Compound & Space group & System & Method & Remark & Result & expt. \\
\hline
GeSe & - & freestanding sheet & PBE & - & electron affinity 3.57 eV & - \\
TaMnH & Amm2 & - & PBEsol & - & D(E) averaged from about 0.2 eV below to about 0.2 eV above EF 0.485 states/eV per atom; Fermi-surface average of vF 4.846 10⁵ m/s; spin polarization around the Fermi energy 17.41 %; highest spin moment of any atom 1.546 μB & - \\
Au2Pb & Fd-3m & +3.6% biaxial strain in the (110) plane & r2SCAN & - & volume per atom 22.4 Å³/atom & unstrained Au2Pb (Fd-3m): volume 20.75 Å³/atom (diffraction) \\
ScSbSTe₂ & R3m & - & LDA & - & enthalpy of formation -0.87 eV/atom & - \\
HfSiC2 & P63mc & - & PET-OMAD-S (machine-learned potential) & without LO-TO splitting & maximum zone-center phonon frequency (no LO-TO splitting) 800 cm-1 & - \\
Ga2NP & P3m1 & +2.4% uniaxial strain along [0001], other dimensions held & r2SCAN & - & min. optical phonon freq. at Γ (imag. as negative) 100.2 cm-1 & - \\
CuO & P4/nmm & - & rev-vdW-DF2 & - & theoretical density 5.591 g/cm^3; average distance from each atom to its closest neighbor 1.946 Å; lattice parameter along the a axis 3.839 Å; length of lattice vector c 3.206 Å; mean distance between the copper site and the 4 closest atoms 1.946 Å & CuO (tenorite, C2/c): density 6.4 g/cm³ \\
MoVS₄ & P-6m2 & (0001) biaxial strain, ε = -0.5% & PBE+D3(BJ) & - & calculated Eg 0.00 eV & - \\
Mo₂SSe₃ & P-3m1 & (0001) biaxial strain, ε = -0.8% & PBE+D3(BJ) & - & volume per atom 18.9 Å³/atom & - \\
CuInSn & I4mm & - & PET-OMat-S (machine-learned potential) & - & min. optical phonon freq. at Γ (imag. as negative) 40.23 cm-1 & - \\
ZnS & P6₃mc & (11-20) biaxial strain, ε = +0.8% & PBEsol & - & electron effective mass 0.17 m_0 & unstrained ZnS (F-43m): electron mass 0.2 m_e (infrared cyclotron resonance in pulsed fields) \\
Cs₅LiS₆ & Amm2 & - & PBE & - & enthalpy of formation -0.88 eV/atom & - \\
MoP₂ & C2/m & +2.25% [010]/[001] shear strain & optB88-vdW & - & D(E) averaged from about 0.2 eV below to about 0.2 eV above EF 0.240 states/eV per atom & - \\
CuTa₃O₈ & Pmmn & - & SevenNet-l3i5 (machine-learned potential) & - & volume per atom 13.7 Å³/atom & - \\
ZrSiC₂ & P6₃mc & (0001) biaxial strain, ε = +0.75% & PBE & - & ε⊥ (normal to the (0001) plane) -0.392 % & - \\
NaCl-type SmO & - & 3 GPa & LAK & - & magnetization M 2.96 μ_B/atom & - \\
M'-YTaO₄ & P2/c & (001) biaxial strain, ε = -1.5% & MACE-MPA-0 (machine-learned potential) & - & strain energy 4.076 meV per atom; average of the two in-plane principal stresses (tension taken as positive) -3.548 GPa & - \\
Fe9PtPdNi & Amm2 & -4.5% biaxial strain in the (100) plane, other dimensions held & PBEsol & - & magnetization M 1.42 μ_B/atom & - \\
Zn₃GeO₄ & R3m & - & rev-vdW-DF2 & - & theoretical density 5.494 g/cm^3; average distance from each atom to its closest neighbor 1.994 Å; lattice parameter along the a axis 3.369 Å; length of lattice vector c 30.70 Å; mean distance between the zinc site and the 4 closest atoms 2.064 Å & - \\
Pt₃CdO₆ & Cmmm & at the lattice parameters of Pt₃ZnO₆ & rSCAN & doubtful & electron effective mass 1.95 m_0 & - \\
ZrTa₂N₃ & C2/m & +1.5% [001] uniaxial strain & PBE & - & D(E) averaged from about 0.4 eV below to about 0.4 eV above EF 0.396 states/eV per atom; strain energy 2.489 meV per atom; uniaxial stress σ (positive in tension) 4.505 GPa & - \\
Ga₃PNSb & Imm2 & - & PET-OMat-S (machine-learned potential) & - & bulk modulus K 73 GPa & - \\
Zn₃PSb & Pmm2 & - & PBE & - & calculated Eg 0.00 eV & - \\
chalcopyrite AgGaS2 & I-42d & started as I-42d & PBE & - & calculated direct gap Eg,dir 0.931 eV & band gap 2.73 eV \\
InAlO₃ & R3m & - & HSE06@PBE & - & calculated Eg 2.01 eV & - \\
YAl₄N₅ & R-3m & - & PET-MAD-S 1.6 (machine-learned potential) & - & volume per atom 9.5 Å³/atom & - \\
HgMgSnSe2S2 & C2 & - & GLLB-SC & - & electron effective mass 0.24 m_0 & - \\
CaCdSi₂O₆ & C2/c & - & SevenNet-l3i5 (machine-learned potential) & without LO-TO splitting & maximum zone-center phonon frequency (no LO-TO splitting) 1015 cm-1 & - \\
HfTiO4 & P-421m & +6.75% shear strain between [100] and [001] & SevenNet-l3i5 (machine-learned potential) & - & strain energy 16.11 meV per atom; shear component of the stress tensor 6.551 GPa & - \\
Rb4PtPdC4 & P-3m1 & +3% biaxial strain in the (0001) plane & PBEsol & without LO-TO splitting & maximum zone-center phonon frequency (no LO-TO splitting) 1819 cm-1 & - \\
GeSiO₄ & C2 & (001) biaxial strain, ε = -0.75% & PBEsol & - & electron effective mass 0.63 m_0 & - \\
CdZn₃O₄ & Cm & P1 ordered phase, 46% dissimilar pairs & PBEsol & doubtful: the gap is so narrow that the bands may be inverted & electron effective mass 0.07 m_0 & - \\